{"compound": "CrZn6Ga6", "space_group": "C2/m", "method": "LDA", "DOS within ~0.4 eV of EF [states/eV per atom]": 0.439, "spin polarization P close to the Fermi level [%]": -7.62, "maximum site-projected spin moment [μB]": 2.308}
{"compound": "Ta5Mn3", "space_group": "P4/mmm", "system": "uniaxially strained by +0.75% along [001]", "method": "PBEsol", "volume [Å³ per atom]": 15.0}
{"compound": "PdHBr6", "space_group": "C2/m", "method": "rMS-RPBEl", "DOS within ~0.2 eV of EF [states/eV per atom]": 0.610}
{"compound": "Hf2N", "space_group": "I41/amd", "system": "+1.6% uniaxial strain along [110]", "method": "r2SCAN", "volume [Å³ per atom]": 15.5}
{"compound": "rock-salt cadmium selenide", "system": "uniaxially strained by -0.75% along [001]", "method": "AM05", "volume [Å³ per atom]": 22.4, "measured": "unstrained CdSe (P63mc): volume = 28.05 Å³/atom (diffraction)"}
{"compound": "Zr2WTi2C5", "space_group": "R3m", "system": "R3m chemical order, 12% hetero-pairs", "method": "HSE06", "calculated band gap [eV]": 0.00}
{"compound": "V3Cr3Ge2", "space_group": "R32", "method": "MACE-MPA-0 (machine-learned potential)", "volume [Å³ per atom]": 12.7}
{"compound": "TaNbWMo", "space_group": "F-43m", "system": "+2.25% strain along [001], no Poisson relaxation", "method": "MS1", "calculated band gap [eV]": 0.00}
{"compound": "Sn8Pb", "space_group": "I4/mmm", "method": "SevenNet-l3i5 (machine-learned potential)", "volume [Å³ per atom]": 28.5}
{"compound": "UPdAs2", "space_group": "P4/nmm", "method": "r2SCAN", "magnetic moment [Bohr magnetons per atom]": 0.44}
{"compound": "Hf2Co", "space_group": "I4/mcm", "system": "on the lattice of Ta2Co", "method": "PBEsol", "DOS within ~0.2 eV of EF [states/eV per atom]": 1.202, "G_Hill [GPa]": 28.84, "Hill-averaged Young's modulus [GPa]": 83.01, "elastic stiffness constant C11 [GPa]": 279.2, "elastic stiffness constant C12 [GPa]": 247.0, "elastic stiffness constant C13 [GPa]": 181.7}
{"compound": "TaWCo4", "space_group": "P-3m1", "method": "PBEsol+SOC", "DOS within ~0.4 eV of EF [states/eV per atom]": 1.481}